Computed values

- Nb$_2$Ta$_2$AlGa [P-6m2], 1/1 superlattice: vdW-DF-cx (remark: doubtful: it includes the strain energy of another functional's geometry) formation energy per atom -0.16 eV atom⁻¹
- HfNiAuSi$_2$ [I-4m2]: GGA-PBEsol cell volume per atom 14.9 Å³ per atom
- MoCoRhAl3 [P4/mmm], 1 + 1 superlattice: GGA-PBEsol formation energy per atom -0.54 eV atom⁻¹
- Mn$_2$Ir$_5$Rh$_5$ [Pmmm], 1/1 superlattice: GGA-PBEsol cell volume per atom 13.5 Å³ per atom
- rock-salt InP [Fm-3m]: SOGGA compression modulus 90 GPa; vs experimental value: bulk modulus = 130 GPa (6-coordinate, high-pressure phase)
- Ti$_4$NiPt [P4/nmm], 2/2 superlattice: PET-OMat-S (machine-learned potential) Hill shear modulus 53.81 GPa, Young's modulus (Voigt–Reuss–Hill average) 143.6 GPa, Poisson's ratio (Voigt–Reuss–Hill average) 0.334, longitudinal wave speed c$_L$ in a polycrystal 5.190 km/s, isotropic aggregate V$_S$ 2.592 km/s, θ$_D$ from the mean sound velocity 348.1 K
- HfTiSe$_3$ [P2$_1$/m]: GGA-PBEsol average DOS within approximately ±0.4 eV of the Fermi level 0.598 states/eV per atom
- ZrTiTa$_2$Co$_2$ [Cmme], 2/2 superlattice: MACE-MPA-0 (machine-learned potential) compression modulus 175 GPa
- 1T-palladium diselenide: HSEsol computed E$_g$ 0.00 eV; vs experimental value: PdSe2 (layered pentagonal, Pbca): band gap = 0.5 eV (optical transmission and reflection)
- hcp Ag [P63/mmc]: GGA-PBEsol cell volume per atom 16.7 Å³ per atom; vs experimental value: volume = 17.81 Å³/atom (diffraction)
- MnRh$_5$ [Cmmm]: BEEF-vdW average DOS within approximately ±0.4 eV of the Fermi level 1.208 states/eV per atom, spin polarization near the Fermi level 25.73 %, largest on-site spin moment 2.883 μB
- ScLuH2Br4 [P-6m2], (1,1) superlattice: rev-vdW-DF2 m$_h$* (harmonic average over directions) 1.389 m_e
- Zr4C [Pm-3m]: HSE03 average DOS within approximately ±0.4 eV of the Fermi level 0.998 states/eV per atom
- Ba8PbGeP2 [P4/mmm], 1 + 1 superlattice: HSE compression modulus 26 GPa
- HfVSe4 [P-3m1], 2 + 2 superlattice: rev-vdW-DF2 density ρ 6.769 g cm⁻³, mean nearest-neighbor separation 2.591 Å, unit-cell parameter a 3.587 Å, unit-cell edge length c 24.01 Å, Hf–neighbour distance averaged over the 6 closest atoms 2.647 Å, V–neighbour distance averaged over the 6 closest atoms 2.536 Å
- AgCuCdSnSe2S2 [P-4], 2 + 2 superlattice: MACE-MPA-0 (machine-learned potential) cell volume per atom 25.3 Å³ per atom
- Pb3 S1 Se1 Sn1 Te2 [No. 8], (1,1) superlattice: GGA-PBEsol median optical excitation energy 2.002 eV
- PdTeSe [P-3m1], 4/4 superlattice: rVV10 computed E$_g$ 0.00 eV
- CsAlAsH [P3m1]: TPSS computed E$_g$ 2.11 eV
- LaFI2, sheet: HSE12 IP 7.39 eV
- Y$_3$Ru$_2$Zn [P4/mmm]: PET-OMAD-S (machine-learned potential) elastic stiffness coefficient c$_{44}$ 35.41 GPa, Poisson's ratio (Voigt–Reuss–Hill average) 0.304, longitudinal wave speed c$_L$ in a polycrystal 4.375 km/s, isotropic aggregate V$_S$ 2.320 km/s, θ$_D$ from the mean sound velocity 284.6 K
- SrNiRuSiGe [Imm2], 1 + 1 superlattice: SevenNet-0 (machine-learned potential) formation energy per atom -0.62 eV atom⁻¹
- SrPtSi$_2$Ge [I4mm]: HLE17 average DOS within approximately ±0.4 eV of the Fermi level 0.317 states/eV per atom
- V$_2$RuPt [Pmmm], 1/1 superlattice: SevenNet-l3i5 (machine-learned potential) formation energy per atom -0.34 eV atom⁻¹
- Ag$_3$Al [Pmmn]: r2SCAN+rVV10 cell volume per atom 16.4 Å³ per atom
- LiCoIrSi [F-43m], 1 + 1 superlattice: HSE isotropic aggregate V$_S$ 3.539 km/s, θ$_D$ from the mean sound velocity 526.6 K
- YRh [P63/mmc]: r2SCAN+rVV10 cell volume per atom 21.8 Å³ per atom; vs experimental value: YRh (Pm-3m): volume = 19.77 Å³/atom (diffraction)
- La$_2$AgAuO$_4$ [P2], 2/2 superlattice: PBEsol+D3(BJ) (remark: doubtful: it includes the strain energy of another functional's geometry) formation energy per atom -2.18 eV atom⁻¹
- In$_2$Cu$_5$Ir$_5$ [P2/m], 1/1 superlattice: r²SCAN formation energy per atom 0.32 eV atom⁻¹
- Cu$_3$In [Pm-3m]: LDA (remark: doubtful: it includes the strain energy of another functional's geometry) formation energy per atom 0.03 eV atom⁻¹
- Ca$_6$SiGeO$_2$ [P4/mmm], 2/2 superlattice: HSE computed E$_g$ 0.48 eV; vs experimental value: Ca6SiGeO2 (alloy, Pnma): band gap = 0.84 eV (diffuse reflectance)
- MnFeNi$_4$GaSi [P4/mmm], 1/1 superlattice: MACE-MPA-0 (machine-learned potential) elastic stiffness coefficient c$_{44}$ 103.2 GPa, maximum zone-centre phonon frequency ω$_{max}$ of the modelled cell 293.1 cm⁻¹, Poisson's ratio (Voigt–Reuss–Hill average) 0.319, longitudinal wave speed c$_L$ in a polycrystal 5.762 km/s, isotropic aggregate V$_S$ 2.970 km/s, θ$_D$ from the mean sound velocity 436.2 K